Within LAK, calcium scandium copper germanide (CaScCu2Ge2) (space group No. 164) is found to have a density of electronic states g(E) within roughly 0.2 eV on either side of the Fermi level of 0.407 states/eV per atom.
Within HSE12s+SOC, Ta3Ru intermetallic (space group No. 123) is found to have a density of electronic states g(E) within roughly 0.2 eV on either side of the Fermi level of 0.324 states/eV per atom and a mean carrier speed at the Fermi energy of 6.626 10⁵ m/s.
Within r²SCAN, Ag2CdSiSSe3 (space group No. 8) (under biaxial strain of +2% in the (001) plane, other dimensions fixed) (remark: without LO-TO splitting) is found to have an ω_max(Γ) of 452 cm^-1.
Within r²SCAN, Si4Ge3C (space group No. 8) is found to have a density of electronic states g(E) within roughly 0.4 eV on either side of the Fermi level of 0.060 states/eV per atom, a highest Gamma-point phonon wavenumber of the calculated cell of 715.2 cm^-1 and a mixing enthalpy with respect to C2/m SiGe and C2/m SiC of 153.0 meV per atom.
Within SOGGA11, W2GaP (space group P4mm) is found to have a ΔE_f of -0.1 eV/atom.
L12 TiPt3 was studied in HISS+SOC (remark: without LO-TO splitting), where its ω_max(Γ) equals 180 cm^-1.
Cr2WNi9 intermetallic (space group No. 164) was studied in MACE-MPA-0 (machine-learned potential), where its atomic volume equals 12 Å³ per atom.
Within PET-MAD-S 1.6 (machine-learned potential), CsYTeSe (space group No. 160) is found to have a polycrystalline shear modulus in the Voigt-Reuss-Hill approximation of 19.68 GPa, a Young's modulus (Voigt–Reuss–Hill average) of 49.00 GPa, a stiffness matrix element C11 of 57.77 GPa, a stiffness matrix element C12 of 18.12 GPa, a stiffness matrix element C13 of 19.29 GPa and a stiffness matrix element C33 of 59.56 GPa.
Ba3CaAu intermetallic (space group No. 221) was studied in r²SCAN, where its calculated density equals 4.000 g cm⁻³, its average nearest-neighbor distance equals 3.497 angstrom, its cell length a equals 6.459 angstrom and its mean distance d_avg of the 2 nearest atoms from the Ba site equals 3.229 angstrom.
Within LC-ωPBE, In2AlAsSb2 (space group No. 156) (under biaxial strain of +2% in the (0001) plane, other dimensions fixed) is found to have a theoretical electronic band gap of 4.4 eV.
magnesium cadmium zinc oxide (Mg2CdZnO4) (space group No. 160) (+3% [0001] uniaxial strain) was studied in MACE-MPA-0 (machine-learned potential), where its atomic volume equals 11 Å³ per atom.
InAlPBi (space group No. 115) was studied in SCAN, where its theoretical electronic band gap equals 0.0 eV.
Ba2NaO3 (space group Immm) was studied in HSE06, where its atomic volume equals 18 Å³ per atom.
IrRh2Al3 (space group Cmmm) was studied in PET-OMat-S (machine-learned potential), where its lowest optical-branch frequency at the BZ center (negative for an imaginary mode) equals 113.6 cm^-1.
GaIn3PAs3 (space group Cm) was studied in r²SCAN, where its ΔE_f equals -0.4 eV/atom.
Sc3IrRuTl intermetallic (space group No. 139) was studied in r²SCAN, where its ΔE_f equals -0.8 eV/atom.
AgLaZnIn2 intermetallic (space group No. 119) was studied in PBEsol, where its lowest optical-branch frequency at the BZ center (negative for an imaginary mode) equals -27.57 cm^-1.
Within SCAN, Au2CaGeSe2Te2 (space group No. 5) (remark: doubtful: it includes the strain energy of another functional's geometry) is found to have a ΔE_f of -0.6 eV/atom.
germanium disulphide (space group No. 122) ((110) biaxial strain, ε = +2.4%) was studied in HISS (remark: without LO-TO splitting), where its ω_max(Γ) equals 424 cm^-1.
Within HSE06, gallium(III) antimonide (space group No. 225) (remark: doubtful: it includes the strain energy of another functional's geometry) is found to have an energy difference ΔE with respect to the zincblende phase of 306.9 meV per atom.
Within WC, Sn2GeSi (space group No. 160) ((0001) biaxial strain, ε = +3%) is found to have a theoretical electronic band gap of 0.0 eV.
Within LDA, magnesium telluride (space group No. 225) ((001) biaxial strain, ε = +1.5%) is found to have an atomic volume of 25 Å³ per atom. In the lab, unstrained MgTe (P63mc) shows a volume of 32.42 Å³/atom (diffraction).
SrAc2S2H4 (space group No. 139) was studied in SevenNet-0 (machine-learned potential), where its stiffness matrix element C44 equals 34.92 GPa, its polycrystalline Poisson's ratio ν (Hill average) equals 0.274, its longitudinal sound velocity v_l (polycrystalline) equals 4.315 km/s, its v_t (polycrystal) equals 2.408 km/s and its Debye temperature from elastic constants equals 298.2 K.
Within HSE06, ZnTlAlSe3Te (space group No. 1) ((001) biaxial strain, ε = -1.5%) is found to have a lowest optical-branch frequency at the BZ center (negative for an imaginary mode) of 57.33 cm^-1.